Computed values

* Rb$_4$Na$_2$AsP in P$\bar{6}$m2: AM05 theoretical smallest direct gap 0.206 eV
* BaMgPt$_2$In in I$\bar{4}$m2, cell parameters taken from BaMgPt$_2$Al: DFT (PBEsol) electrical resistivity at 300 K 16 μΩ cm
* B$_2$NP in Pmc2$_1$, (100) biaxial strain, ε = -1.2%: DFT (r2SCAN) length of lattice vector a 2.894 Å, b 4.970 Å, c lattice constant 4.726 Å, calculated density 3.254 g/cc, mean NN distance 1.688 Å, shortest bond length from B to its first coordination sphere 1.590 Å
* Sr$_2$SnPbSi in Pm, (010) biaxial strain, ε = +2.4%: DFT (PBEsol) (remark: without LO-TO splitting) ω$_{max}$(Γ) 270 1/cm
* Sr$_2$Au$_2$Zn$_3$Si$_3$ in C2: HSE12+SOC electronic DOS in a window of about ±0.4 eV centered on the Fermi energy 0.279 states/eV per atom
* Sr$_2$MgI$_6$ in C2/m: vdW-DF3-opt1 cell volume per atom 41 Å3/atom
* ZnAl2O4 spinel in Fd-3m, -0.5% biaxial strain in the (001) plane: DFT (PBEsol) (remark: without LO-TO splitting) ω$_{max}$(Γ) 759 1/cm; vs experiment: unstrained ZnAl2O4 (Fd-3m): highest zone-centre phonon 758 cm⁻¹ (single crystal, Raman)
* MgHf$_2$In$_3$ in P2/m: optPBE-vdW cell volume per atom 22 Å3/atom
* HfTaRh$_6$ in P4/mmm: BLYP heat of formation -0.7 eV per atom
* Ca4AsS2Cl in I4/mmm: PET-MAD-S 1.6 (machine-learned potential) compression modulus 48 GPa
* TaPt in P4/nmm: DFT (r2SCAN) electronic DOS in a window of about ±0.2 eV centered on the Fermi energy 0.430 states/eV per atom, average band velocity magnitude at E$_F$ 5.604 10⁵ m/s, free-carrier plasma energy averaged over all directions 5.222 eV, ω$_p$ (basal plane) 5.716 eV, c-axis Drude plasma frequency 4.057 eV, orientation-averaged ρλ product 12.38 10⁻¹⁶ Ω m²
* BeCd$_3$S$_2$Se$_2$ in R3m, (10$\bar{1}$0) biaxial strain, ε = -0.5%: DFT (r2SCAN) low-frequency dielectric constant 10
* Li$_2$In$_2$S$_3$Se in C2: DFT (PBEsol) relative permittivity ε$_r$ (electronic contribution, averaged over directions) 5.383, directionally averaged long-wavelength refractive index 2.320
* ZrCo2P2 in P-3m1, +2% uniaxial strain along [11-20]: hybrid DFT (HSE06) theoretical band gap E$_g$ 0.0 eV
* In$_5$AlSb$_6$ in Pmm2: DFT (r2SCAN) (remark: without LO-TO splitting) ω$_{max}$(Γ) 300 1/cm
* Mg2LaZn2 in I4/mmm, -2% biaxial strain in the (110) plane: HISS+SOC electronic DOS in a window of about ±0.2 eV centered on the Fermi energy 0.617 states/eV per atom, energy difference ΔE with respect to the unstrained lattice 6.928 meV atom⁻¹, average in-plane stress (tensile positive) -2.418 GPa
* Ti6ZnAl in Pm-3: hybrid DFT (HSE06) heat of formation -0.1 eV per atom
* SnGe$_3$ in R$\bar{3}$m, uniaxial strain ε = +3% along [11$\bar{2}$0]: r2SCAN+SOC electronic DOS in a window of about ±0.2 eV centered on the Fermi energy 0.040 states/eV per atom
* magnesium metaphosphate (MgP$_2$O$_6$) in C2/m, cell parameters taken from MgAs$_2$O$_6$: hybrid DFT (HSE06) theoretical smallest direct gap 6.441 eV
* CdLuAsS in R3m: r2SCAN-L hole effective mass (harmonic mean over directions) 1.325 m_0
* Al$_6$Pb$_5$ in R$\bar{3}$c: DFT (r2SCAN) theoretical band gap E$_g$ 0.0 eV
* Ba$_3$Sr in Cmmm: r2SCAN+SOC electronic DOS in a window of about ±0.2 eV centered on the Fermi energy 1.238 states/eV per atom
* InGaPSb in Pmm2, (100) biaxial strain, ε = +3%: DFT (r2SCAN) energy difference ΔE with respect to the unstrained lattice 18.16 meV atom⁻¹, average in-plane stress (tensile positive) 3.541 GPa
* Pb$_3$MgSe$_4$ in P4/mmm: GFN1-xTB (tight binding) arithmetic mean of the Voigt and Reuss shear moduli 36.19 GPa, aggregate Young's modulus Y (VRH) 94.65 GPa, elastic stiffness constant C$_{11}$ 131.8 GPa, elastic stiffness constant C$_{12}$ 96.98 GPa, elastic stiffness constant C$_{13}$ 26.03 GPa, elastic stiffness constant C$_{33}$ 177.3 GPa
* NaLa2InTe4 in P2/m: DFT (PBEsol) θ$_D$ from elastic constants 174.4 K
* W$_3$MoSe$_2$Te$_6$ in P3m1, uniaxially strained by +2.4% along [1$\bar{1}$00], zero transverse strain: r2SCANh theoretical band gap E$_g$ 0.5 eV
* PdMn$_7$ in Fm$\bar{3}$m: DFT (LDA) (remark: doubtful) cell volume per atom 11 Å3/atom
* Ba$_2$Sr$_2$P$_2$O in I4/mmm: GAM (remark: without LO-TO splitting) ω$_{max}$(Γ) 320 1/cm
* YAlO3 in Pnma, -2.4% biaxial strain in the (001) plane, other dimensions held: DFT (r2SCAN) wavenumber of the lowest-lying optical phonon at the Brillouin zone centre (negative if imaginary) 138.4 1/cm, relative permittivity ε$_r$ (electronic contribution, averaged over directions) 3.866, directionally averaged long-wavelength refractive index 1.966; vs experiment: unstrained YAlO3 (Pnma): refractive index 1.96; unstrained YAlO3 (orthorhombic distorted perovskite (Pbnm), Pnma): electronic permittivity 3.677 (single crystal, along a, 300 K, spectroscopic ellipsometry)
* La$_2$Co$_4$Ge$_3$As in Amm2: DFT (r2SCAN) heat of formation -0.6 eV per atom
* β-cristobalite SiO2 in I-42d, +3.6% shear strain between [110] and [001]: PET-OMat-S (machine-learned potential) energy difference ΔE with respect to the unstrained lattice 2.036 meV atom⁻¹, tangential stress 1.022 GPa
* Cs$_2$LiAuF$_6$ in I4/mmm: DFT (LDA) theoretical band gap E$_g$ 1.3 eV